Q: What does r²SCAN give for Ba2Ti2Te5 (space group P212121)?
A: The net spin moment is 0.00 μ_B/atom.

Q: What does r²SCAN give for SrIn2RuO6 (space group P21/c) (remark: the magnetic order is undecided)?
A: The net spin moment is 0.15 μ_B/atom.

Task: estimate the r2SCAN+rVV10 result for triclinic Sc2Ge2SeF13 (space group P-1).
Answer: net spin moment 0.00 μ_B/atom

Q: What does HSE give for orthorhombic Cu2O(SO4) (space group Fddd)?
A: The net spin moment is 0.00 μ_B/atom.
When CuS0.5O2.5 (alloy, C2/m) is measured, the saturation moment per atom is 0.0575 μB (along b, 1.5 K, neutron diffraction).

Q: What does r2SCAN+U give for FeZrO4 (space group P2/c)?
A: The net spin moment is 0.00 μ_B/atom.

Task: estimate the r²SCAN result for orthorhombic chromium thorium sulfide CrThS3 (space group Pnma).
Answer: net spin moment 0.00 μ_B/atom

Task: estimate the r2SCAN+rVV10 result for tetragonal bismuth copper tin sulfide BiCu3SnS4 (space group P-42m).
Answer: net spin moment 0.00 μ_B/atom

Task: estimate the r2SCAN+rVV10 result for ZrN2O5 (space group P2).
Answer: net spin moment 0.00 μ_B/atom

Task: estimate the r2SCAN+U result for monoclinic indium molybdenum oxide In2MoO5 (space group Cc) (remark: the magnetic order is undecided).
Answer: net spin moment 0.25 μ_B/atom

Q: What does r²SCAN give for tetragonal lithium holmium cadmium phosphide LiHoCdP2 (space group P4/nmm) (remark: 4f moments left out)?
A: The net spin moment is 0.00 μ_B/atom.

Q: What does r²SCAN give for monoclinic sodium tantalum tungsten nitride NaTaWN4 (space group P21/m)?
A: The net spin moment is 0.00 μ_B/atom.

Q: What does r²SCAN give for GeRu2O6 (space group P42/mnm)?
A: The net spin moment is 0.00 μ_B/atom.

Q: What does r2SCAN+U give for Ca3Mg2Fe(CO3)6 (space group P-1)?
A: The net spin moment is 0.00 μ_B/atom.

Q: What does r2SCAN+U+rVV10 give for orthorhombic chromium tin oxide Cr2SnO5 (space group Pnna)?
A: The net spin moment is 0.00 μ_B/atom.

Task: estimate the r²SCAN result for Mo2PdCu (space group Pmma).
Answer: net spin moment 0.00 μ_B/atom

Task: estimate the r²SCAN result for hexagonal YMn2Co3 intermetallic (space group P6/mmm).
Answer: net spin moment 1.84 μ_B/atom

Task: estimate the r²SCAN result for orthorhombic Fe2OsAl intermetallic (space group Imma).
Answer: net spin moment 1.47 μ_B/atom

Q: What does r²SCAN give for tetragonal Fe4Ni2Pt intermetallic (space group P4/mmm)?
A: The net spin moment is 1.91 μ_B/atom.

Task: estimate the r²SCAN result for Y2ScNi3Si3 (space group P-6m2).
Answer: net spin moment 0.00 μ_B/atom

Task: estimate the r²SCAN result for Li3YMn2Zr2N6 (space group P3m1).
Answer: net spin moment 0.00 μ_B/atom

Q: What does r2SCAN+rVV10 give for IrMoO5 (space group I4/mmm)?
A: The net spin moment is 0.00 μ_B/atom.

Q: What does r²SCAN give for tetragonal iron nickel arsenide FeNiAs (space group P4/nmm)?
A: The net spin moment is 0.89 μ_B/atom.

Q: What does r²SCAN give for orthorhombic silver gold silicide Ag5Au3Si2 (space group Cmcm)?
A: The net spin moment is 0.00 μ_B/atom.

Q: What does r2SCAN+U give for monoclinic calcium magnesium vanadium oxide CaMg9V5O15 (space group Cm)?
A: The net spin moment is 0.00 μ_B/atom.

Q: What does r²SCAN give for monoclinic rhodium telluride Rh3Te8 (space group P2/m)?
A: The net spin moment is 0.00 μ_B/atom.

Task: estimate the r²SCAN result for orthorhombic Zr6MnRu3Ga2O2 (space group Imm2).
Answer: net spin moment 0.00 μ_B/atom

Q: What does r2SCAN+rVV10 give for BiSnGeO5 (space group P1)?
A: The net spin moment is 0.00 μ_B/atom.

Task: estimate the r²SCAN result for monoclinic gallium oxide Ga4O5 (space group P21).
Answer: net spin moment 0.00 μ_B/atom

Q: What does r²SCAN give for tetragonal lithium platinum antimonide LiPtSb (space group P42/mmc)?
A: The net spin moment is 0.00 μ_B/atom.

Q: What does r2SCAN+rVV10 give for orthorhombic MgTaSbO6 (space group Pmn21)?
A: The net spin moment is 0.00 μ_B/atom.

Task: estimate the r²SCAN result for monoclinic barium gold indium oxide BaAuInO4 (space group C2/m).
Answer: net spin moment 0.00 μ_B/atom

Task: estimate the r2SCAN+rVV10 result for rhombohedral indium zirconium fluoride InZr3F13 (space group R-3m).
Answer: net spin moment 0.00 μ_B/atom